Calculated properties

PET-OMAD-S+D3(BJ) (machine-learned potential) predicts that HgSeTeZn [R3m] (-1.2% (0001) biaxial strain) has a volume of 26.9 Å³/atom.
PW91 predicts that CsMn2P2 [I4/mmm] (+1.6% (001) biaxial strain) has a volume of 22.0 Å³/atom. Experimentally, unstrained CsMn2P2 (I4/mmm) has a volume of 23.87 Å³/atom (diffraction).
PBE gives Co2HfMoSi2 [Pmc21] (-0.75% (001) biaxial strain) a volume of 13.3 Å³/atom.
PET-MAD-S 1.6 (machine-learned potential) predicts that ordered In0.5Al0.5N [P3m1] has a volume of 12.9 Å³/atom.
MACE-MPA-0 (machine-learned potential) gives Ru2CoNiSi8 [C2/m] (+1% biaxial strain in the (001) plane) a volume of 14.2 Å³/atom.
r2SCAN+rVV10 predicts that TaWMo2Se8 [Cm] (+0.75% uniaxial strain along [010]) has a volume of 21.2 Å³/atom.
PBEsol gives HfO6Sr2Zr [I4/m] a volume of 13.6 Å³/atom.
rev-vdW-DF2 gives MoS2Te2W [P-6m2] (uniaxial strain ∥ [1-100]: -4.5%) a volume of 21.3 Å³/atom.
PBEsol gives In3GaO6 [R3] (+0.75% biaxial strain in the (0001) plane) a volume of 11.9 Å³/atom.
PET-OMAD-S (machine-learned potential) predicts that scheelite lutetium orthovanadate has a volume of 11.3 Å³/atom. Experiment gives LuVO4 (I41/amd) a volume of 12.80 Å³/atom (298 K, diffraction).
PBE predicts that AuCu3-type Tl3Y [Pm-3m] has a volume of 27.3 Å³/atom. As measured, Tl3Y (Pm-3m) has a volume of 25.71 Å³/atom (diffraction).
PBE gives ordered TiGe0.5Si0.5 [P4/mmm] (under 8 GPa pressure) a volume of 14.4 Å³/atom.
PET-OMat-S (machine-learned potential) predicts that ErPt4Re [F-43m] has a volume of 17.6 Å³/atom.
PW91 predicts that high-temperature clinoenstatite (magnesium metasilicate) (-3% (001) biaxial strain) has a volume of 10.7 Å³/atom. Experimentally, unstrained MgSiO3 (Pbca) has a volume of 10.42 Å³/atom (diffraction).
RPBE predicts that TaVC2 [P-6m2] has a volume of 10.3 Å³/atom.
PBE predicts that AgAlRuTa [F-43m] has a volume of 16.0 Å³/atom.
MACE-MPA-0 (machine-learned potential) predicts that CIn2OTi4 [P-3m1] has a volume of 14.9 Å³/atom.
Tersoff (force field) gives 15R-silicon carbide (-1.5% (0001) biaxial strain) a volume of 10.1 Å³/atom. Experiment gives unstrained SiC (P3m1) a volume of 10.34 Å³/atom (diffraction).
PBE+U gives CrFe2O8Si2 [P-1] a volume of 11.4 Å³/atom.
PBEsol predicts that half-Heusler AuScSn (uniaxial strain ∥ [001]: +3%) has a volume of 22.4 Å³/atom. Experimentally, unstrained AuScSn (F-43m) has a volume of 22.04 Å³/atom (diffraction).
r2SCAN predicts that NaNbO2 [P63/mmc] has a volume of 10.9 Å³/atom. In experiments on it, the volume is 11.01 Å³/atom (diffraction).
r2SCAN predicts that GaIn3P3Sb [R3m] has a volume of 26.4 Å³/atom.
PBE gives CrN3Nb2 [Immm] a volume of 10.2 Å³/atom.
PBE gives As3GaIn2 [Imm2] a volume of 27.5 Å³/atom.